Computed values

monoclinic AgCd$_{2}$GaTe$_{4}$ [Pm, No. 6]
functional: DFT (LDA)
formation energy per atom: -0.12 eV/atom

monoclinic Ca$_{2}$SiSe$_{4}$ [P2$_{1}$/m, No. 11]
functional: TM
remark: doubtful: it includes the strain energy of another functional's geometry
formation energy per atom: -1.36 eV/atom

triclinic AgAuS [P1, No. 1], P1 order with 62% unlike pairs
functional: PET-OMat-S+D3(BJ) (machine-learned potential)
formation energy per atom: -0.04 eV/atom

rhombohedral Lu$_{2}$Fe$_{17}$ [R$\bar{3}$m, No. 166]
functional: MACE-MPA-0 (machine-learned potential)
formation energy per atom: -0.03 eV/atom

NbTaW4CN5 [Pm]
functional: MACE-MPA-0 (machine-learned potential)
formation energy per atom: -0.46 eV/atom

rhombohedral V$_{2}$AlC [R$\bar{3}$m, No. 166]
functional: DFT-PBEsol
formation energy per atom: -0.46 eV/atom
lab value: V2AlC (P63/mmc): formation enthalpy -188.3 kJ/mol (298 K, from measured equilibrium temperature)

tetragonal La$_{3}$Mg$_{4}$Y [P4/mmm, No. 123]
functional: WC
formation energy per atom: -0.09 eV/atom

tetragonal Hf$_{4}$MnGa [P4/mcc, No. 124]
functional: DFT-PBEsol
formation energy per atom: -0.25 eV/atom

Zr2ZnAl [Pmmm]
functional: DFT-PBEsol
formation energy per atom: -0.37 eV/atom

trigonal RbCrVCl$_{6}$ [P$\bar{3}$1c, No. 163]
functional: DFT-PBEsol
formation energy per atom: -1.39 eV/atom

lanthanum lutetium gold oxide (LaLuAu2O6) [R32, #155]
functional: PBEsol+D3(BJ)
remark: doubtful: it includes the strain energy of another functional's geometry
formation energy per atom: -1.56 eV/atom

rhombohedral La$_{4}$Zn$_{2}$Mg [R$\bar{3}$m, No. 166]
functional: DFT-PBEsol
formation energy per atom: -0.11 eV/atom

ZnAg2SnS4 [I222]
functional: hybrid DFT (HSE06)
formation energy per atom: -0.43 eV/atom

monoclinic MnIrZn$_{4}$ [C2/m, No. 12]
functional: SevenNet-0 (machine-learned potential)
formation energy per atom: -0.12 eV/atom

rhombohedral Sn$_{2}$Ge$_{2}$Si$_{3}$ [R3m, No. 160]
functional: vdW-DF
remark: doubtful: it includes the strain energy of another functional's geometry
formation energy per atom: 0.16 eV/atom

rhombohedral Ag$_{3}$CuBr$_{8}$ [R$\bar{3}$m, No. 166]
functional: DFT-PBEsol
formation energy per atom: -0.28 eV/atom